Computed values

We ran HSE06 hybrid DFT on Zn2CdTeO6 [R3] and found that its theoretical direct band gap is 2.938 eV.
When RbNaMgSe2 [I-4m2] is calculated with RS-DDH, the theoretical direct band gap is 3.645 eV.
When Ca2SSe [R3m] is calculated with HSE06 hybrid DFT, the theoretical direct band gap is 3.883 eV.
When Ba2Sr2P2O [I4/mmm] is calculated with GW (G₀W₀@r2SCAN), the theoretical direct band gap is 1.492 eV.
When Cu3NbS3Se [R3m] is calculated with evGW0@r2SCAN, the theoretical direct band gap is 3.075 eV.
When SO2 [P1] is calculated with HSE06+D3, the theoretical direct band gap is 4.995 eV.
We ran DD-RSH-CAM on SnGe2Br6 [C2/m] and found that its theoretical direct band gap is 3.137 eV.
When InGa2AlAs4 [P3m1] is calculated with r2SCAN+D3(BJ), the theoretical direct band gap is 0.695 eV.
We ran TASK on MgAg2SnTe4 [I-4] and found that its theoretical direct band gap is 1.030 eV.
When In4N2PAs [I-4] is calculated with HSE06 hybrid DFT, the theoretical direct band gap is 0.381 eV.
We ran HSE06 hybrid DFT on Ga3AlAsSb3 [Pmm2] and found that its theoretical direct band gap is 0.976 eV.
We ran HSE06 hybrid DFT on Ba3SrGe2S8 [Pm] and found that its theoretical direct band gap is 3.626 eV.
When B3 ZnO is calculated with vdW-DF2, the theoretical direct band gap is 0.617 eV. As measured, it has a band gap of 3.27 eV (zinc blende).
When MgCdSn2O6 [R3] is calculated with DFT-LDA, the theoretical direct band gap is 1.622 eV.
When Ba4SeTe3 [Cmmm] is calculated with HSE06 hybrid DFT, the theoretical direct band gap is 2.388 eV.
When KNaCa2Br6 [R3] (on the lattice of KNaSr2Br6) is calculated with HSE06 hybrid DFT, the theoretical direct band gap is 5.495 eV.
When AgMn2InTe4 [I-42m] is calculated with PBEsol+U, the theoretical direct band gap is 1.161 eV.
We ran B1WC on MgSnSb2 [I-42d] and found that its theoretical direct band gap is 0.982 eV.
When TiGeSi2O8 [Immm] (+1.6% biaxial strain in the (001) plane, other dimensions held) is calculated with r2SCAN+D3(BJ), the theoretical direct band gap is 2.117 eV.
When SrBi2O4 [C2/m] is calculated with HISS+SOC, the theoretical direct band gap is 4.194 eV.
When LaNbSe4 [I41/a] is calculated with r2SCAN0, the theoretical direct band gap is 2.402 eV.
We ran HSE06+D3(BJ) on MgSiO3 post-perovskite [Cmcm] and found that its theoretical direct band gap is 7.187 eV. In experiments on MgSiO3 (enstatite, Pbca), the band gap is 8.8 eV (300 K, normal-incidence specular reflectance).
We ran HSE06+D3(BJ) on BiInSb2S6 [Cm] (at 2 GPa) and found that its theoretical direct band gap is 1.373 eV.
When MgZn2S3 [I-4m2] (+1.5% shear strain between [001] and [110]) is calculated with mBJ, the theoretical direct band gap is 4.006 eV.
When Sr2SbBr [P4/mmm] is calculated with HSE06 hybrid DFT, the theoretical direct band gap is 0.654 eV.
We ran DFT (PBEsol) on AgBC4N4 [P-43m] (+1.5% uniaxial strain along [111]) and found that its theoretical direct band gap is 4.281 eV.
We ran r2SCANh+SOC on SrPtTeO6 [P312] (-4.5% biaxial strain in the (0001) plane, other dimensions held) and found that its theoretical direct band gap is 4.164 eV.
When Cd4STe3 [Amm2] is calculated with GW (G₀W₀@r2SCAN), the theoretical direct band gap is 1.123 eV.
When rock-salt NaBr [Fm-3m] is calculated with HSE06@PBE, the theoretical direct band gap is 5.316 eV. Experimentally, NaBr (Fm-3m) has a band gap of 7.1 eV.
We ran r2SCAN meta-GGA on InAl2PAs2 [I-4m2] and found that its theoretical direct band gap is 1.700 eV.
We ran HSE06 hybrid DFT on CsVBr6 [C2/m] (on the lattice of CsVCl6) (remark: doubtful) and found that its theoretical direct band gap is 1.200 eV.
We ran HSE06 hybrid DFT on tetragonal Cu2HgI4 (-1.5% uniaxial strain along [001]) and found that its theoretical direct band gap is 1.950 eV, its energy relative to the unstrained structure is 0.372 meV atom⁻¹ and its axial stress under uniaxial loading (tensile positive) is -0.244 GPa. As measured, Cu2HgI4 (I-42m) has a band gap of 1.96 eV (film, optical measurement).